| compound | space group | case | theory | remark | ionization potential [eV] | lab value |
|---|---|---|---|---|---|---|
| ordered Mg0.5Zn0.5O (11-20) | No. 156 | 4.9 Å film | HSE06@PBE | - | 7.14 | - |
| antifluorite Mg2Sn (110) | No. 225 | 9.5 Å film | PBEsol | - | 3.77 | - |
| A-type Y2O3 (0001) | No. 164 | 17.3 Å film | LDA | - | 6.69 | - |
| CdZn2Te3 (11-20) | No. 156 | 4.3 Å film | PBE+D3 | - | 5.31 | - |
| SrCd2As2 (0001) | No. 164 | 7.3 Å film | revTPSS | - | 4.07 | - |
| In5GaTe6 | - | 2D form | PBE | - | 5.39 | - |
| LiSrSb (010) | No. 62 | 7.1 Å film | PBEsol | - | 3.30 | - |
| In2AlP2As (11-20) | No. 156 | 6.2 Å film | LDA | - | 5.45 | - |
| SnSi2N4 (010) | No. 11 | 4.6 Å film | PBEsol+D3(BJ) | - | 5.67 | - |
| R-Nb2O5 (110) | - | 11.0 Å film | PBE | - | 6.64 | Nb2O5 (phase not stated): ionisation energy = 7.79 eV |
| zabuyelite (Li2CO3) | C2/c | (001) surface, 11.5 Å film | RPBE | - | 5.89 | - |
| SnBiSbSe4 | No. 160 | 2D form, 1 layer | vdW-DF-cx | doubtful | 5.72 | - |
| YAl2N3 (110) | No. 36 | 10.0 Å film | rev-vdW-DF2 | - | 4.01 | - |
| α-quartz SiO2 | P3221 | (0001) surface, 7.3 Å film | r²SCAN | - | 8.77 | SiO2 (amorphous): ionisation energy = 9.4 eV |
| ordered Cd0.5Zn0.5Se (11-20) | No. 160 | 10.3 Å film | PBEsol | - | 5.66 | - |
| KMgBi (100) | No. 129 | 12.2 Å film | LAK | - | 3.54 | - |
| alpha-quartz GeO2 (0001) | - | 7.6 Å film | LDA | - | 8.65 | - |
| ScSbSeTe2 | No. 160 | 2D form, 1 layer | rVV10 | doubtful | 5.16 | - |
| MgPbO2 | No. 99 | 2D form, 2 layers | r²SCAN+rVV10 | - | 4.54 | - |
| YScInN3 (010) | No. 44 | 9.4 Å film | LDA | - | 3.99 | - |
| rhombohedral Sb2Se3 | - | 2D form, 3 layers | LDA | - | 5.45 | Sb2Se3 (orthorhombic, Pbnm setting, Pnma): ionisation energy = 5.13 eV ((100) face, XPS valence band edge and secondary electron cut-off) |
| ordered In0.25Ga0.75Sb (11-20) | No. 160 | 11.2 Å film | PBE | - | 4.51 | - |
| ZnSiN2 (11-20) | No. 156 | 6.1 Å film | PBEsol | - | 5.44 | - |
| alpha-SnO | - | 2D form, 3 layers | vdW-DF-cx | - | 4.45 | SnO (P4/nmm): ionisation energy = 4.65 eV (film, p-type, measured in air, photoelectron spectroscopy in air) |
| MoSSe | No. 62 | 2D form, 4 layers | rVV10 | - | 5.27 | - |
| ordered Cd0.25Hg0.25Zn0.5S (11-20) | No. 156 | 7.9 Å film | HSE06@PBE | - | 6.64 | - |
| BN | - | (10-10) surface slab, about 9 Å thick, with In for the outermost B | PBE0@PBE | doubtful: the step to a band edge, which was taken from another method's bands, may not hold here | 5.14 | - |
| MgTe (10-10) | No. 186 | 3.9 Å film | PBE+D3 | - | 5.77 | - |
| SnPbGe6S3Se5 | - | 2D form | LDA | doubtful | 4.66 | - |
| tetragonal gamma-LiAlO2 (001) | - | 7.8 Å film | LAK | - | 6.67 | - |
| galena (PbS) | Fm-3m | (110) surface, 4.2 Å film | PBEsol | - | 4.84 | PbS (Fm-3m): ionisation energy = 5 eV (photoemission threshold) |
| wurtzite GaAs (10-10) | No. 186 | 13.8 Å film | HSE06@PBE | - | 5.20 | GaAs (F-43m): ionisation energy = 5.5 eV (photoemission threshold) |